Simulation summary

Q: What does PBEsol give for GaCu2 (I4/mmm)?
A: The formation enthalpy is -0.1 eV/atom.

Experiment gives GaSe (P-6m2) a formation enthalpy of -159 kJ/mol, or -0.824 eV/atom (298 K).
Q: What does r²SCAN+D3(BJ) give for ε-GaSe?
A: The formation enthalpy is -0.7 eV/atom.

Task: estimate the MACE-MPA-0 (machine-learned potential) result for TaTi3Si2Ge2 (Pmmm) (+3% uniaxial strain along [010]).
Answer: strain energy 6.143 meV per atom and longitudinal stress in uniaxial tension (+) or compression (−) 4.348 GPa

Q: What does r²SCAN give for CdGa2SnO6 (#187)?
A: The V/N is 13 Å³ per atom.

Task: estimate the rigid-ion Morse (force field) result for Sr2ZrTiO6 (#124).
Answer: bulk modulus B0 162 GPa

Task: estimate the PET-OMat-S (machine-learned potential) result for a sheet of BiCl3 (+1.2% biaxial strain in its plane).
Answer: strain energy 0.928 meV per atom and mean normal membrane stress (tension positive) 0.222 N/m

Task: estimate the vdW-DF-cx result for MgCdSnGeO6 (#146) (ε_biax = +3% in the (0001) plane).
Answer: directionally averaged hole effective mass (harmonic mean) 1.984 m₀, strain energy 20.39 meV per atom and mean in-plane stress σ∥ (positive = tensile) 9.239 GPa

Task: estimate the PET-OMat-S (machine-learned potential) result for TaRuCN (#174).
Answer: min. optical phonon freq. at Γ (imag. as negative) -89.79 cm⁻¹